Simulation summary

Within DFT-PBE, Ni2DyB2 (C2/c, #15) is found to have a cell volume per atom of 12.1 A^3/atom.
Within DFT (LDA), fluorite-type CoSi2 (Fm-3m, #225) (at 15 gigapascals) is found to have a cell volume per atom of 11.5 A^3/atom. Experimentally, CoSi2 (Fm-3m) at ambient pressure has a volume of 12.87 Å³/atom (diffraction).
simple cubic As was studied in r2SCAN+D3(BJ), where its cell volume per atom equals 19.4 A^3/atom. In the lab, As (R-3m) shows a volume of 21.52 Å³/atom (299 K, diffraction).
Within Stillinger-Weber (force field), CdHg2ZnS4 (Amm2) (+1.5% biaxial strain in the (100) plane) is found to have a cell volume per atom of 24.1 A^3/atom.
Ti3SrBa2O9 (P4mm, #99) ((001) in-plane biaxial strain of -1.2%) was studied in DFT-PBEsol, where its cell volume per atom equals 12.4 A^3/atom.
wurtzite BeS (P63mc) (at 10 GPa) was studied in PET-OMat-S (machine-learned potential), where its cell volume per atom equals 13.3 A^3/atom.
Al3Ga3N3As2P (P31m, #157) ((0001) in-plane biaxial strain of -2.4%) was studied in PET-OMat-S (machine-learned potential), where its cell volume per atom equals 16.1 A^3/atom.
Within DFT-r2SCAN, Ruddlesden-Popper Sr2SnO4 (I4/mmm) (+0.8% biaxial strain in the (110) plane) is found to have a cell volume per atom of 15.1 A^3/atom.